Within SevenNet-0 (machine-learned potential), cubic NbTaMo2 (Fm-3m, cubic) ((001) plane strained biaxially by -2%) is found to have a mean atomic volume of 17 Å^3/atom.
tetragonal GaInN2 (P4/mmm, tetragonal) was studied in PET-OMat-S (machine-learned potential), where its mean atomic volume equals 12 Å^3/atom.
Within AM05, rhombohedral Li2TaNbO6 (R3, rhombohedral) ((0001) plane strained biaxially by +0.8%) is found to have a mean atomic volume of 11 Å^3/atom.
Within LDA, rocksalt niobium monocarbide (Fm-3m, cubic) is found to have a mean atomic volume of 11 Å^3/atom. Experiment gives it a volume of 11.16 Å³/atom (diffraction).
Within PET-OMat-S+D3(BJ) (machine-learned potential), rhombohedral scandium(III) chloride (ScCl3) (R-3, rhombohedral) ((0001) plane strained biaxially by +4.5%) is found to have a mean atomic volume of 28 Å^3/atom. In the lab, unstrained ScCl3 (R-3) shows a volume of 26.11 Å³/atom (293 K, diffraction).
Within GGA-PBEsol, tetragonal CrZrN2 (P4/mmm, tetragonal) is found to have a mean atomic volume of 11 Å^3/atom.
PbSc2ZrO6 (R32) (at 12 GPa) was studied in PET-OMAD-S (machine-learned potential), where its mean atomic volume equals 12 Å^3/atom.
tetragonal PbMgO2 (P4/nmm, tetragonal) was studied in MACE-MPA-0 (machine-learned potential) (remark: doubtful: it relaxed to a cell whose proportions differ from the given one's by over 8%), where its mean atomic volume equals 18 Å^3/atom.
hexagonal PbZnSe2 (P-6m2, hexagonal) was studied in rev-vdW-DF2, where its mean atomic volume equals 31 Å^3/atom.
Within LDA, monoclinic Ge2SiN4 (P2_1/m, monoclinic) ((001) plane strained biaxially by +0.75%) is found to have a mean atomic volume of 11 Å^3/atom.
Within GGA-PBEsol, hexagonal ErSc (P-6m2, hexagonal) is found to have a mean atomic volume of 26 Å^3/atom.
Within SevenNet-l3i5 (machine-learned potential), tetragonal Sr2NbZrO6 (P4/mmm, tetragonal) is found to have a mean atomic volume of 14 Å^3/atom.
Within WC, cubic ScPb2TaO6 (Fm-3m) is found to have a mean atomic volume of 13 Å^3/atom.
NaLiV2O4 (P-3m1) was studied in GGA-PBE, where its mean atomic volume equals 9 Å^3/atom.
Within GFN1-xTB (tight binding), orthorhombic Ga3P2As (Imm2, orthorhombic) is found to have a mean atomic volume of 23 Å^3/atom.
Within GFN1-xTB (tight binding), hexagonal WMoSe4 (P-6m2, hexagonal) (remark: doubtful: it relaxed to a cell whose proportions differ from the given one's by over 8%) is found to have a mean atomic volume of 19 Å^3/atom.